| compound | space group | system | theory | average volume per atom [Å³ per atom] | experiment |
|---|---|---|---|---|---|
| Fe$_{4}$AlSi$_{3}$ | P4/mmm | biaxial ε$_{∥}$ = -0.8%, (100) plane | r²SCAN | 10 | - |
| alpha-Sr$_{2}$VO$_{4}$ | - | biaxial ε$_{∥}$ = -0.5%, (100) plane | r²SCAN | 13 | unstrained Sr2VO4 (I4/mmm): volume 13.22 Å³/atom (diffraction) |
| Zr$_{2}$NiS$_{4}$ | Cm | - | SevenNet-0 (machine-learned potential) | 20 | - |
| KCO2H | Cmcm | -2% biaxial strain in the (100) plane | HSE | 14 | - |
| CaIn2 | P63/mmc | +4.5% biaxial strain in the (11-20) plane | GGA-PBEsol | 28 | - |
| MgVF$_{6}$ | C2/m | biaxial ε$_{∥}$ = -1%, (100) plane | HSE | 14 | - |
| InGa$_{2}$Al$_{3}$N$_{6}$ | P3m1 | biaxial ε$_{∥}$ = -0.75%, (0001) plane | GGA-PBEsol | 11 | - |
| Cu2MgCl4 | C2 | - | GGA-PBEsol | 21 | - |
| Ti2VMo2 | R-3m | - | GGA-PBEsol | 15 | - |
| LaMnAl6 | P4/mmm | - | GGA-PBEsol | 19 | - |
| In3AlNAs3 | P3m1 | +2.4% biaxial strain in the (0001) plane | GGA-PBEsol | 24 | - |
| Br3F | Cmc21 | at 4 GPa | r2SCAN+D3(BJ) | 23 | - |
| Zr$_{3}$O | P6$_{3}$22 | biaxial ε$_{∥}$ = +3%, (11$\bar{2}$0) plane | PET-MAD-S 1.6 (machine-learned potential) | 19 | unstrained Zr3O (R-3c): volume 17.83 Å³/atom (diffraction) |
| C$_{6}$H$_{8}$N$_{2}$O$_{2}$ | P2$_{1}$/c | external pressure of 1.5 GPa | HSE06+D3(BJ) | 8 | C6H8N2O2 (P21/c) at ambient pressure: volume 9.13 Å³/atom (100 K, diffraction) |
| Zn8S5Se2Te | P3m1 | - | r²SCAN | 21 | - |
| ordered Sn$_{2.5}$Si$_{0.5}$C$_{2}$ | Cm | - | optB88-vdW | 19 | - |
| Ca3AsClBr2 | P4/mmm | - | GGA-PBEsol | 28 | - |
| SnGeSi$_{7}$C$_{3}$ | Cm | - | GGA-PBEsol | 15 | - |
| CrNbCN | P4/mmm | +1.6% biaxial strain in the (001) plane | GGA-PBEsol | 10 | - |
| Ba$_{2}$AlSiP | P2$_{1}$/m | - | PET-OMat-S (machine-learned potential) | 33 | - |
| InMnI$_{3}$ | C2/m | - | r2SCAN+rVV10 | 39 | - |
| Ba$_{2}$LaSbO$_{6}$ | Fm$\bar{3}$m | - | r²SCAN | 16 | - |
| InSnO3 | P-31m | -2.4% biaxial strain in the (0001) plane | PET-OMat-S (machine-learned potential) | 17 | - |
| hexagonal CdTe | - | - | MACE-MPA-0+D3(BJ) (machine-learned potential) | 35 | CdTe (F-43m): volume 34.01 Å³/atom (diffraction) |
| C40 NbSi$_{2}$ | P6$_{2}$22 | - | r2SCAN+rVV10 | 14 | volume 14.60 Å³/atom (diffraction) |
| Ir$_{2}$InB | Cmcm | - | PET-OMat-S (machine-learned potential) | 14 | - |
| MgPd$_{4}$Zn$_{2}$Ga | Cmmm | external pressure of 16 GPa | r²SCAN | 13 | - |
| ordered Si$_{0.5}$Ge$_{0.1}$Sn$_{0.4}$ | R3m | - | GFN1-xTB (tight binding) | 26 | - |
| Ta3Hg | Pm-3n | - | r²SCAN | 18 | - |
| ordered In$_{0.875}$Ga$_{0.125}$Sb$_{0.625}$As$_{0.375}$ | P3m1 | - | GGA-PBEsol | 32 | - |
| IrB$_{2}$ | Pmmn | external pressure of 15 GPa | r²SCAN | 9 | - |
| Ti$_{2}$Nb$_{4}$Mo$_{8}$AlAg | C2/m | uniaxially strained by +0.8% along [100] | HSE | 16 | - |